DFT results

| Crystal | Space group | Method | Result | lab value |
|---|---|---|---|---|
| NaInH4 | I41/a | hybrid DFT (HSE06) | computed Eg^dir 4.55 eV | - |
| ZrTiS4 | P2/m | hybrid DFT (HSE06) | computed Eg^dir 1.29 eV | - |
| RbCrSe | P4/nmm | hybrid DFT (HSE06) | computed Eg^dir 0.41 eV | - |
| hexagonal BaTiS3 | P63/mmc | hybrid DFT (HSE06) | computed Eg^dir 0.18 eV; ρ 4.03 g cm⁻³; energy above the lowest-energy combination of other phases 14 meV per atom | band gap = 0.27 eV (lowest infrared absorption edge) |
| tetragonal TlReO4 | - | r2SCAN+rVV10 | computed Eg^dir 3.15 eV | - |
| Si(PO4)(OH) | C2/c | hybrid DFT (HSE06) | computed Eg^dir 7.91 eV | - |
| Th2Sn2N2S3 | R-3m | hybrid DFT (HSE06) | computed Eg^dir 1.24 eV; ρ 7.05 g cm⁻³; energy above the lowest-energy combination of other phases 67 meV per atom | - |
| KCu2GaS3 | Ama2 | hybrid DFT (HSE06) | computed Eg^dir 1.21 eV | - |
| KNbB2O6 | Cc | r2SCAN+rVV10 | computed Eg^dir 4.25 eV | - |
| S4O11 | P1 | hybrid DFT (HSE06) | computed Eg^dir 6.65 eV | - |
| Lu2MgSe4 | R-3m | HSE06+D3 | computed Eg^dir 3.44 eV; ρ 6.88 g cm⁻³; energy above the lowest-energy combination of other phases 67 meV per atom | - |
| Pb2SnBrF5 | Cm | r2SCAN+rVV10 | computed Eg^dir 3.29 eV | - |
| HgBF4 | C2/m | hybrid DFT (HSE06) | computed Eg^dir 4.79 eV; ρ 5.10 g cm⁻³; energy above the lowest-energy combination of other phases -41 meV per atom | - |
| ordered CsBr0.5Cl2.5 | P2/m | r2SCAN+rVV10 | computed Eg^dir 2.68 eV | - |
| PSI | P21/c | HSE06+D3 | computed Eg^dir 2.84 eV; ρ 3.92 g cm⁻³; energy above the lowest-energy combination of other phases -1 meV per atom | - |
| OsTeS | Pmn21 | hybrid DFT (HSE06) | computed Eg^dir 1.56 eV | - |